- Bi2KRb2S6Sc [P-3m1, No. 164]: HSE06 computed bandgap energy 2.34 eV
- AlIr3Th2 [R-3m, No. 166]: r2SCAN modulus of rigidity 48 GPa, elastic modulus 132 GPa
- NbO4Ti [Pc, No. 7], double counting: following, bands: r2scan, kelvin: 600, wavelength: 633: r2SCAN+DMFT at 600 K with no U on the anions, paramagnetic, at long wavelengths long-wavelength refractive index from DMFT 2.70
- tetrataenite (FeNi), (201) facet: r2SCAN surface energy 2.56 J/m²
- gamma-B3BiO6: an optimally tuned hybrid (PBE-based) SR exact-exchange weight from optimal tuning 32.9 %, position variance ⟨r²⟩ − ⟨r⟩² of the tuning Wannier function 0.85 Å²
- O7Sr2Ta2(331) [Fd-3m, No. 227]: r2SCAN (remark: may be polar) surface energy 1.46 J/m²
- AlB8Mg2Sc [P6/mmm, No. 191]: r2SCAN V/N 9.4 Å^3/atom
- Au5K(30-31) [P6/mmm, No. 191]: r2SCAN surface energy 0.76 J/m²
- C4Mo5N4Ta3 [Pmm2, No. 25]: r2SCAN modulus of rigidity 263 GPa, elastic modulus 635 GPa
- CaV2O6 [C2/m]: DD-r2SCANH bandgap difference (lowest direct − fundamental, DD-r2SCANH) 0.10 eV
- O4TiV [C2/m, No. 12]: r2SCAN+U V/N 11.7 Å^3/atom
- Ga8O15Sn2 [C2/c, No. 15]: r2SCAN heat of formation -1.83 eV per atom
- Co3Ga5Pt [R3m, No. 160]: r2SCAN modulus of rigidity 69 GPa, elastic modulus 180 GPa
- GeSi4W7 [P4/nmm, No. 129]: r2SCAN square root of the Fermi-surface average of v_F² 3.44 10⁵ m/s, ωp (E ∥ a) 2.75 eV, ωp (E ∥ b) 2.75 eV, plasma frequency ωp along c 2.55 eV
- ClISn [P3m1, No. 156]: r2SCAN V/N 36.9 Å^3/atom
- GaInMgP4Sn [I-4, No. 82]: HSE06 heat of formation -0.40 eV per atom
- B6Ba2MgO12 [R-3, No. 148]: HSE06 V/N 11.6 Å^3/atom; vs measured: volume = 11.57 Å³/atom (293 K, diffraction)
- In4SnTe4 [I-4, No. 82]: r2SCAN+rVV10 heat of formation -0.36 eV per atom
- Ti2W3Re2Os [R-3m], (11-23) surface: r2SCAN surface energy 3.65 J/m²
- FO4Tm3 [C2/m, No. 12]: r2SCAN crystallographic density Dx 9.66 g/cc
- Fe2Co3Al [Cmmm]: r2SCAN maximum local magnetic moment 3.02 μB, Js 1.70 T, absolute value of the spin polarization at EF 97 %, energy advantage of parallel spin alignment over the best alternative arrangement 178 meV per magnetic atom
- Bi3LaTe6(131) [C2/m, No. 12]: r2SCAN surface energy 0.25 J/m²
- Al2Mg3O12Si3 [Ia-3d, No. 230]: HSE06 computed bandgap energy 7.06 eV; vs measured: band gap = 8.7 eV (pyrope, 300 K, normal-incidence specular reflectance)
- Al4Na2O7 [P-3, No. 147]: PBEsol electronic contribution to the dielectric constant 3.00, frequency of the softest optical mode at the Brillouin-zone center 39 cm-1, wavenumber of the highest vibrational mode at the Brillouin zone center with TO–LO splitting 1024 cm-1